{"compound": "MgHg2Se3", "space_group": "Imm2", "method": "strained cells' stresses (r2SCAN+rVV10)", "longitudinal modulus, as AMSET was given it [GPa]": 70}
{"compound": "MgZrI6", "space_group": "P-31c", "method": "r2SCAN+rVV10", "formation energy [eV per atom]": -1.12}
{"compound": "Ca2SnO4 (calcium orthostannate)", "space_group": "Pbam, orthorhombic", "system": "(101) facet", "method": "DFT-r2SCAN", "surface energy [J/m²]": 1.17}
{"compound": "KTa2Te4", "space_group": "C2/m", "method": "r2SCAN+rVV10", "volume [Å³ per atom]": 29.6}
{"compound": "ScGaO3", "space_group": "P63cm, hexagonal", "method": "DFT-r2SCAN", "lattice thermal conductivity along a at 300 K by the Boltzmann equation in r2SCAN [W/(m K)]": 13.05, "lattice thermal conductivity along b at 300 K by the Boltzmann equation in r2SCAN [W/(m K)]": 13.05, "lattice thermal conductivity along c at 300 K by the Boltzmann equation in r2SCAN [W/(m K)]": 13.58, "free path beyond which half of the heat is carried at 300 K by the Boltzmann equation in r2SCAN [nm]": 58.0, "mean lattice thermal conductivity with one isotope of each element at 300 K by the Boltzmann equation in r2SCAN [W/(m K)]": 13.28, "share of the heat-carrying phonons' scattering that is by four-phonon collisions at 300 K by the Boltzmann equation in r2SCAN [%]": 3.3}
{"compound": "SbAs3Te6", "space_group": "Cm, monoclinic", "method": "HSEsol", "theoretical band gap [eV]": 0.64}
{"compound": "silver subfluoride (Ag2F)", "space_group": "P-3m1, trigonal", "method": "r2SCAN+D4", "net magnetic moment [μB per atom]": 0.00}
{"compound": "CaSnO3", "space_group": "I4/mcm", "system": "(310) surface", "method": "DFT-r2SCAN", "remark": "perhaps lowered by a distortion", "surface energy [J/m²]": 1.40}
{"compound": "Pb2B2O5", "space_group": "P1, triclinic", "method": "r2SCAN+rVV10", "remark": "without LO-TO splitting", "highest zone-center phonon frequency [cm⁻¹]": 1346}
{"compound": "Pd2In3", "space_group": "P-3m1, trigonal", "method": "r2SCAN+rVV10", "spin polarisation of the current, negative for the minority spin [%]": 0.00, "root-mean-square Fermi velocity [10⁵ m/s]": 9.85, "lowest plasma frequency of any direction [eV]": 4.82, "resistivity times mean free path [10⁻¹⁶ Ω m²]": 14.8, "resistivity times mean free path, along the best axis [10⁻¹⁶ Ω m²]": 13.1, "resistivity times mean free path, along the worst axis [10⁻¹⁶ Ω m²]": 19.6}
{"compound": "Zn2GeO4 (zinc germanate)", "space_group": "Imma, orthorhombic", "method": "r2SCAN+U", "bulk modulus [GPa]": 181, "experiment": "Zn2GeO4 (R-3): bulk modulus = 117.8 GPa (powder, 295 K, synchrotron X-ray diffraction in a diamond anvil cell)"}
{"compound": "Na2PdO2(001) surface", "space_group": "Cmc21, orthorhombic", "method": "r2SCAN+rVV10", "remark": "may be polar", "surface energy [J/m²]": 0.74}
{"compound": "SmNi2Ge2", "space_group": "I4/mmm", "system": "(105) surface, no spin", "method": "DFT-r2SCAN", "work function [eV]": 3.81}
{"compound": "hexagonal magnesium boron nitride", "method": "DFT-HSE06", "theoretical band gap [eV]": 2.59}
{"compound": "Sc4GeSe3", "space_group": "I4/mmm, tetragonal", "method": "Meep, on r2SCAN", "wire-grid extinction ratio at 365 nm [dB]": 18.2, "wire-grid transmittance at 365 nm [%]": 66}
{"compound": "Sc2TeI2", "space_group": "R-3m, rhombohedral", "method": "r2SCAN+D4", "theoretical band gap [eV]": 0.00}
{"compound": "B19 Mg0.5Cd0.5", "method": "r2SCAN+rVV10", "shear modulus [GPa]": 29, "Young's modulus [GPa]": 74}
{"compound": "Mg2VO3", "space_group": "Immm, orthorhombic", "method": "derived from Berry phases for the Born charges (r2SCAN+U)", "largest principal Born charge of V [e]": 1.80}
{"compound": "Mn8Rh", "space_group": "I4/mmm, tetragonal", "method": "DFT-r2SCAN", "density [g/cm³]": 6.86, "energy above competing phases [meV/atom]": 23, "cohesive energy [eV/atom]": 3.60, "states at Fermi level [per eV per atom]": 0.64}
{"compound": "M'-yttrium tantalate", "method": "DFT-r2SCAN", "formation energy [eV per atom]": -3.57, "experiment": "formation enthalpy = -2067 kJ/mol (M' monoclinic, powder, 298 K, oxide melt solution calorimetry with literature oxide enthalpies)"}
{"compound": "CaIrF6", "space_group": "R-3, rhombohedral", "method": "DFT-r2SCAN", "volume [Å³ per atom]": 14.9}
{"compound": "Rb2SiS3", "space_group": "C2/m, monoclinic", "method": "DFT-HSE06", "volume [Å³ per atom]": 30.8, "experiment": "volume = 29.48 Å³/atom (296 K, diffraction)"}
{"compound": "Bi4(P2Se6)3", "space_group": "P-1, triclinic", "method": "r2SCAN+rVV10, harmonic", "lowest phonon among the waves that double the cell (negative if imaginary) by r2SCAN [cm⁻¹]": 12, "highest phonon at Γ without the LO shift by r2SCAN [cm⁻¹]": 480, "lowest optical phonon at Γ (negative if imaginary) by r2SCAN [cm⁻¹]": 21, "mean phonon frequency by r2SCAN [cm⁻¹]": 174, "zero-point energy by r2SCAN [meV per atom]": 32.3, "ratio of the lowest phonon gap's upper edge to its lower by r2SCAN with dispersion forces (1 if there is no gap)": 1.151}
{"compound": "Ca4Nb2O9", "space_group": "P21/c, monoclinic", "method": "G0W0 from r2SCAN (with r2SCAN's spin-orbit coupling added)", "theoretical least direct gap by G0W0 with spin-orbit coupling [eV]": 5.59, "theoretical excess of the least direct gap over the band gap by G0W0 with spin-orbit coupling [eV]": 0.02}
{"compound": "CuAgZn2(210) surface", "space_group": "Fm-3m, cubic", "method": "DFT-r2SCAN", "work function [eV]": 4.42}
{"compound": "Y2CTe", "space_group": "P63/mmc, hexagonal", "method": "DFT-HSE06", "formation energy [eV per atom]": -1.05}
{"compound": "LiVO3 (lithium metavanadate)", "space_group": "R-3, rhombohedral", "method": "DFT-r2SCAN", "density [g/cm³]": 3.64, "energy above competing phases [meV/atom]": 7, "cohesive energy [eV/atom]": 5.48, "experiment": "LiVO3 (monoclinic, C2/c): density = 3.0005 g/cm³"}
{"compound": "Zn4O3Se(102) surface", "space_group": "I-42m, tetragonal", "method": "DFT-r2SCAN", "ionization potential [eV]": 6.02}
{"compound": "GeSiTe3(0001) surface", "space_group": "P-31m, trigonal", "method": "r2SCAN+rVV10", "work function [eV]": 5.10}
{"compound": "Y3Ag4Sn4", "space_group": "C2/m", "method": "DFT-r2SCAN", "phonon-limited resistivity at 300 K along the best direction in r2SCAN [μΩ cm]": 16.96, "ratio of the highest to the lowest resistivity by direction in r2SCAN": 3.07, "phonon-limited resistivity at 77 K by Ziman's formula in r2SCAN [μΩ cm]": 5.21, "rise of the phonon-limited resistivity with temperature at 300 K in r2SCAN [% per K]": 0.348, "Drude lifetime of the electrons at 300 K in r2SCAN [fs]": 21.3, "plasma energy in r2SCAN [eV]": 2.94}
{"compound": "BeGeN2", "space_group": "Pna21, orthorhombic", "method": "DFT-r2SCAN", "density [g/cm³]": 4.96, "energy above competing phases [meV/atom]": -161, "cohesive energy [eV/atom]": 5.08}
{"compound": "CrCoSi", "space_group": "Pnma", "system": "(112) surface", "method": "DFT-r2SCAN", "surface energy [J/m²]": 2.37}